We ran DFT-PBEsol on the (111) face of W [Im-3m] (10.0 Å film) and found that its calculated E_gap is 0.00 eV. As measured, bulk W (Im-3m) has a band gap of 0 eV (a metal, no gap).
We ran DFT-HSE06 on the (110) face of ordered Ge0.5Si0.5O2 [I41md] (8.6 Å film) and found that its calculated E_gap is 4.96 eV.
We ran PBE0@PBE on the (11-20) face of ordered CdS0.5Se0.5 [P3m1] (6.3 Å film) and found that its calculated E_gap is 3.47 eV.
When MgSiN2 [P3m1] is calculated with HSE06+D3(BJ), the calculated E_gap is 2.74 eV. Measurements on MgSiN2 (wurtzite-type superstructure, orthorhombic, Pna21) find a band gap of 5.6 eV (powder, X-ray absorption and emission spectroscopy).
When β-GaS is calculated with DFT-HSE06, the calculated E_gap is 2.27 eV. Experiment gives it a band gap of 2.55 eV (derivative of transmittance and reflectance spectra).
When a (010) film of Ti2GaSi (about 10 Å thick (on the ordered crystal's own axes), with Cd for the outermost Ga) is calculated with DFT-PBE, the calculated E_gap is 0.00 eV.
When the (100) face of aluminum tantalum oxide AlTaO4 [C2/m] (17.4 Å film) is calculated with HSE06@PBE, the calculated E_gap is 5.72 eV.
When HfSSe [P21/m] is calculated with LDA (VWN), the calculated E_gap is 0.38 eV.
When MnNiCo2Pd12 [I4/mmm] is calculated with LDA (VWN), the calculated E_gap is 0.00 eV.
When a two-dimensional (2D) nanosheet of GeSSe [P3m1] (2 layers) is calculated with HSE03, the calculated E_gap is 0.34 eV.
We ran DFT-r2SCAN on the (001) face of magnesium oxide MgO [Fm-3m] (10.5 Å film) and found that its calculated E_gap is 4.30 eV. In the lab, bulk MgO (Fm-3m) shows a band gap of 7.8 eV.
When the scandium aluminum oxide ScAl3O6 [R3] is calculated with PBE0, the calculated E_gap is 7.99 eV.
When a two-dimensional (2D) nanosheet of AsSbI6 [R3] (1 layer) is calculated with HSE06@PBE, the calculated E_gap is 2.69 eV.
We ran DFT-HSE06 on ordered Cd0.5Zn0.5O [Cmmm] and found that its calculated E_gap is 1.57 eV.
We ran DFT-PBEsol on a (100)-cut slab of ordered Ga0.5Al0.5N (about 10 Å thick ({11-20} on the underlying hexagonal axes)) and found that its calculated E_gap is 2.36 eV.
When KRb2AsF6 [Fm-3m] is calculated with DFT-PBEsol, the calculated E_gap is 4.49 eV.
We ran DFT-PBE on the (010) face of indium gallium aluminum phosphide InGaAl2P4 [Cm] (9.9 Å film) and found that its calculated E_gap is 1.13 eV.
We ran rev-vdW-DF2 on a two-dimensional (2D) nanosheet of Ge2Bi3SbTe8 [Pm] (2 layers) and found that its calculated E_gap is 0.55 eV.
We ran HSE06@PBE on the (110) face of low cristobalite (SiO2) (10.5 Å film) and found that its calculated E_gap is 4.45 eV. Measurements on bulk SiO2 (phase not stated) find a band gap of 9.0 eV (indirect).
When the tin platinum sulfide SnPtS4 [C2/m] is calculated with HSE06@PBE, the calculated E_gap is 1.58 eV.
When Mg6S4TeSe [P3] is calculated with DFT-PBEsol, the calculated E_gap is 2.61 eV.
We ran PBE0 on Al5InN6 [C2/m] and found that its calculated E_gap is 5.47 eV.
When Ti2CN [P-3m1] is calculated with revPBE, the calculated E_gap is 0.00 eV.
When Rb3BrI2 [P4/mmm] is calculated with HSE06@PBE, the calculated E_gap is 4.38 eV.
When the (100) face of MgSc2Ga2 intermetallic [P4/mbm] (3.6 Å film) is calculated with DFT (LDA), the calculated E_gap is 0.00 eV.
We ran HSE06@PBE on ordered Ge0.25Si0.75 [R3m] and found that its calculated E_gap is 1.07 eV.
When Zn2GeS4 [I-42m] is calculated with DFT (LDA), the calculated E_gap is 2.28 eV.
When the (001) face of white tin (Sn) (6.3 Å film) is calculated with DFT-r2SCAN, the calculated E_gap is 0.00 eV. As measured, bulk Sn (I41/amd) has a band gap of 0 eV (a metal, no gap).
We ran revTPSS on the tin lead magnesium selenide SnPb2Mg3Se6 [C2/m] and found that its calculated E_gap is 0.59 eV.
When a (11-20)-cut slab of aluminum antimonide AlSb (about 11 Å thick, with As for the outermost Sb) is calculated with DFT-HSE06, the calculated E_gap is 1.85 eV.
We ran DFT-PBEsol on the (11-20) face of B2AsSb [R3m] (7.1 Å film) and found that its calculated E_gap is 0.26 eV.
We ran WC on the (001) surface of rock-salt MgS [Fm-3m] (10.4 Å film) and found that its calculated E_gap is 2.95 eV.